Computed values

When CuAlTe2 in I-42d is calculated with DFT-PBEsol, the mean atomic volume is 26.9 Å3/atom. We ran DFT-r2SCAN on cubic lutetium dihydride (2 GPa) and found that its mean atomic volume is 10.2 Å3/atom. When LuH2 (Fm-3m) at ambient pressure is measured, the volume is 10.62 Å³/atom (diffraction). When AlB2-type YB2 in P6/mmm is calculated with DFT-r2SCAN, the mean atomic volume is 12.1 Å3/atom. When YB2 (P6/mmm) is measured, the volume is 12.12 Å³/atom (diffraction). When Ta<sub>2</sub>HfC<sub>3</sub> in I4/mmm is calculated with DFT-PBE, the mean atomic volume is 11.6 Å3/atom. We ran Stillinger-Weber (force field) on hawleyite (cadmium sulfide) (under biaxial strain of +2% in the (111) plane) and found that its mean atomic volume is 25.6 Å3/atom. Measurements on unstrained CdS (F-43m) find a volume of 24.81 Å³/atom (diffraction). When rock-salt BaS in Fm-3m is calculated with DFT (LDA), the mean atomic volume is 31.0 Å3/atom. Measurements on it find a volume of 32.58 Å³/atom (diffraction). When perovskite KMgF3 in Pm-3m is calculated with DFT-PBEsol, the mean atomic volume is 12.7 Å3/atom. Measurements on KMgF3 (Pm-3m) find a volume of 12.70 Å³/atom (diffraction). When hexagonal lithium phosphide is calculated with DFT-r2SCAN, the mean atomic volume is 14.8 Å3/atom. As measured, it has a volume of 14.63 Å³/atom (167 K, diffraction). We ran MACE-MPA-0 (machine-learned potential) on ordered Zr<sub>0.5</sub>Ti<sub>0.5</sub>N in P4/nmm ((2+2) SL) and found that its mean atomic volume is 11.1 Å3/atom. When ordered Cd<sub>0.5</sub>Zn<sub>0.5</sub>Se in P-4m2 (uniaxial [001] strain of -3%) is calculated with Stillinger-Weber (force field), the mean atomic volume is 24.8 Å3/atom. We ran DFT-PBEsol on AlBAs<sub>2</sub> in P-4m2 (uniaxial [100] strain of -0.5%) and found that its mean atomic volume is 18.0 Å3/atom. When stishovite (silica) in P4<sub>2</sub>/mnm (uniaxial [110] strain of -1.2%) is calculated with PET-OMAD-S (machine-learned potential), the mean atomic volume is 7.8 Å3/atom. In experiments on unstrained SiO2 (P42/mnm), the volume is 7.77 Å³/atom (diffraction).